Calculated properties

According to r2SCAN meta-GGA, CdHgSeTe in Pmm2 has a volume of 32.2 Å³/atom.

According to r²SCAN-L, tetragonal Hf8In in No. 139 has a volume of 22.2 Å³/atom.

At the HISS level, orthorhombic Nb5Cr in No. 65 shows a volume of 16.9 Å³/atom.

At the DFT (PBEsol) level, hexagonal Mg3ZnAl3Ge2 in No. 189 shows a volume of 17.9 Å³/atom.

At the DFT (PBEsol) level, Nb2MoO8 in Cm shows a volume of 13.9 Å³/atom.

According to DFT-LDA, orthorhombic Al4N3As in No. 25 has a volume of 12.2 Å³/atom.

According to PET-MAD-S 1.6 (machine-learned potential), tetragonal AgCuTl2Te4 in No. 82 has a volume of 33.2 Å³/atom.

According to PET-MAD-S 1.6+D3(BJ) (machine-learned potential), tetragonal RbMg4PAs2 in No. 123 has a volume of 24.7 Å³/atom.

At the r²SCAN+SOC level, RuRhP in F-43m shows a volume of 13.9 Å³/atom.

At the r2SCAN meta-GGA level, orthorhombic LuCuSe2 in No. 62 shows a volume of 22.4 Å³/atom.

At the r2SCAN meta-GGA level, rhombohedral GaZrCN in No. 160 shows a volume of 13.2 Å³/atom.

At the r2SCAN meta-GGA level, tetragonal MgTiIrPt in No. 119 shows a volume of 15.0 Å³/atom.

According to r2SCAN meta-GGA, epsilon-Mn4N (under 3 GPa) has a volume of 12.3 Å³/atom. In experiments on Mn4N (Pm-3m) at ambient pressure, the volume is 11.57 Å³/atom (diffraction).

According to r2SCAN meta-GGA, orthorhombic Be4SeS3 in No. 38 has a volume of 15.8 Å³/atom.

At the PET-OMAD-S (machine-learned potential) level, trigonal BaMg2AsSb in No. 156 shows a volume of 29.0 Å³/atom.

According to DFT (PBEsol), B2 YCu has a volume of 20.1 Å³/atom.

According to HSE06 hybrid DFT, tetragonal CaRu2Al3 in No. 123 has a volume of 16.3 Å³/atom.

At the DFT (PBEsol) level, rhombohedral MgCd3S2Se2 in No. 166 shows a volume of 20.4 Å³/atom.

At the MACE-MPA-0 (machine-learned potential) level, hexagonal HfTi2B6 in No. 191 shows a volume of 9.1 Å³/atom.

At the PET-OMat-S (machine-learned potential) level, wurtzite BP (-0.8% [11-20] uniaxial strain) shows a volume of 11.7 Å³/atom. When unstrained BP (F-43m) is measured, the volume is 11.77 Å³/atom (diffraction).

At the HSE12 level, cubic Ta3Ag in No. 223 shows a volume of 17.8 Å³/atom.

At the PET-OMat-S (machine-learned potential) level, hexagonal Ti6Ga2P in No. 189 shows a volume of 16.1 Å³/atom.

At the r2SCAN meta-GGA level, rhombohedral Y2ZnTiO6 in No. 148 shows a volume of 11.6 Å³/atom.

At the WC level, tetragonal Ni2AuGa in No. 123 (-2.4% biaxial strain parallel to (001)) shows a volume of 12.7 Å³/atom.